crystal, space group, case, theory, calculated band gap [eV], experiment
ZnGa2SSe3, P1, -, mBJ, 2.8, -
Hf3S4Se2, P3m1, -, DD-RSH-CAM, 1.5, -
BaAl2B2O7, R32, on the lattice of BaSb2B2O7, DD-PBE0, 6.0, unstrained BaAl2B2O7 (R32): optical gap = 6.19 eV
ScAl4P3Se3, Pmm2, -, DFT (LDA), 0.5, -
silicon disulfide, Pnnm, -, hybrid DFT (HSE06), 1.6, -
Ca7MgSi4, P-43m, -, r2SCANh, 1.2, -
InNi2Si2, I4/mmm, using the MgNi2Si2 cell parameters, HISS, 0.0, -
LaAuGa2, R-3m, "(0001) biaxial strain, ε = +1.5%", hybrid DFT (HSE06), 0.0, -
Zr2Ti, I4/mmm, -, HSEsol, 0.0, -
cobalt(III) bromide, C2/m, -, GW (G₀W₀@HSE06), 3.6, -
potassium tetrachlorozincate, I4/mmm, using the Rb2ZnCl4 cell parameters, DFT-PBEsol, 3.2, -
KZnCl3, Cmc21, -, RS-DDH, 7.3, -
LaIrAs2, R-3m, -, hybrid DFT (HSE06), 0.0, -
Pb4CGe3, P3m1, -, HISS, 0.0, -
Mg2ZnHg3Se3Te3, Cm, -, HISS, 1.2, -
Cs2SrMgBr6, Fm-3m, -, hybrid DFT (HSE06), 5.2, -
gallium arsenide, P42/mnm, "(001) biaxial strain, ε = +3.6%", GW (G₀W₀@HSE06), 1.0, "unstrained GaAs (zincblende, F-43m): band gap = 1.42 eV (300 K, spectroscopic ellipsometry)"
Mo3SSe5, P3m1, -, EV93, 0.0, -
BaCu2O2, I41/amd, external pressure of 3 GPa, hybrid DFT (HSE06), 2.7, -
LaZrCo2Si2, P-3m1, -2% biaxial strain in the (0001) plane, DFT-PBEsol, 0.0, -
Rb2Na2Mg3ZnAs4, Fmm2, -, PBE0-1/3, 2.3, -
Ti2TaC3, P-3m1, -, hybrid DFT (HSE06), 0.0, -
CuGaCl4, I-4, -, BEEF-vdW, 1.9, -
PdGaO2, P63/mmc, -, AM05, 0.0, -